When the (102) surface of HfTaC (Pnma) is calculated with r2SCAN, the surface energy is 2.84 J/m².

When ZrCuLiTe3 (C2/m) is calculated with B3LYP, the volume is 28.6 Å³ per atom.

We ran HSE06, on the structure from r2SCAN on sodium heptafluoroniobate (Na2NbF7) (C2/c) and found that its electronic permittivity in HSE06 is 2.09.

We ran HSE06, on the structure from r2SCAN+U on NiCu2TeO6 (I2_12_12_1) and found that its electronic permittivity in HSE06 is 4.33.

We ran r2SCAN on beta-uranium disilicide (P6/mmm) and found that its density is 8.77 g/cm³, its energy above competing phases is -31 meV/atom, its cohesive energy is 5.36 eV/atom and its states at Fermi level is 0.69 per eV per atom. In the lab, it shows a density of 9.25 g/cm³ (β, hexagonal, theoretical density).

We ran HSE06 on neodymium orthoborate (NdBO3) (Pnma) (remark: 4f levels left out) and found that its theoretical band gap is 6.42 eV.

We ran r2SCAN on BeZnSi2N4 (I-4) and found that its lattice thermal conductivity in its best direction at 300 K by the Boltzmann equation in r2SCAN is 61.39 W/(m K).

When strontium phosphide (Sr3P2) (I-42d) is calculated with r2SCAN, the energy of formation is -1.26 eV per atom. In the lab, Sr3P2 (phase not stated) shows a formation enthalpy of -152 kcal/mol (298 K).

We ran r2SCAN+rVV10 on Al2SbAs (I-42d) and found that its lattice thermal conductivity along a at 300 K by the Boltzmann equation in r2SCAN is 42.81 W/(m K), its lattice thermal conductivity along b at 300 K by the Boltzmann equation in r2SCAN is 42.81 W/(m K), its lattice thermal conductivity along c at 300 K by the Boltzmann equation in r2SCAN is 39.50 W/(m K), its free path beyond which half of the heat is carried at 300 K by the Boltzmann equation in r2SCAN is 405.9 nm, its mean lattice thermal conductivity with one isotope of each element at 300 K by the Boltzmann equation in r2SCAN is 42.57 W/(m K) and its share of the heat-carrying phonons' scattering that is by four-phonon collisions at 300 K by the Boltzmann equation in r2SCAN is 14.8 %.

When the (110) surface of high-temperature clinoenstatite (MgSiO3) (C2/c) is calculated with r2SCAN, the ionization potential is 7.28 eV.

We ran r2SCAN+U on Sr5Cr5O14 (Cm) and found that its net moment is 0.00 μB per atom.

We ran r2SCAN on In3S4 (Fd-3m) and found that its shear modulus is 11 GPa and its Young's modulus is 32 GPa.

When the (001) surface of Ba2Ca2P2O (I4/mmm) is calculated with r2SCAN+rVV10, the surface energy is 0.44 J/m².

We ran r2SCAN on CsK2HoP2O8 (P-3m1) and found that its density is 4.28 g/cm³ and its energy above competing phases is -8 meV/atom.

When AlYTe3 (Ama2) is calculated with r2SCAN, the net moment is 0.00 μB per atom.

When NiNdCl (P-3m1) is calculated with r2SCAN+rVV10, the energy of formation is -1.37 eV per atom.

We ran r2SCAN on MnInAlS4 (Pnma) and found that its shear modulus is 30 GPa and its Young's modulus is 78 GPa.

When P2Te3O11 (P2_1/c) is calculated with r2SCANh, the electronic permittivity is 3.58, the lowest optical vibration at Γ is 48 cm⁻¹ and the highest vibration at Γ, with the longitudinal shift is 1196 cm⁻¹.

We ran r2SCAN on CoMn (Pm-3m) and found that its bulk modulus is 206 GPa.

We ran r2SCAN on the (1 1 0) surface plane of pyrochlore V2Lu2O7 and found that its surface energy is 1.20 J/m².

When AgZnSe2O8 (C2/m) is calculated with r2SCAN, with HSE06's ε∞, the highest vibration at Γ, with the longitudinal shift is 949 cm⁻¹ and the static birefringence is 1.04.

We ran r2SCAN on X1-lutetium oxyorthosilicate and found that its bulk modulus is 124 GPa. In experiments on Lu2SiO5 (C2/c), the bulk modulus is 113 GPa (polycrystal, 295 K, impulse excitation).

We ran r2SCAN with independent particles and HSE06's gap, where absorption reaches 1 per μm on KTaOBr4 (C2) and found that its photon energy at which absorption reaches 1 per μm is 3.45 eV.

We ran r2SCAN on MgRu2Sb (Fm-3m) and found that its energy of formation is -0.23 eV per atom.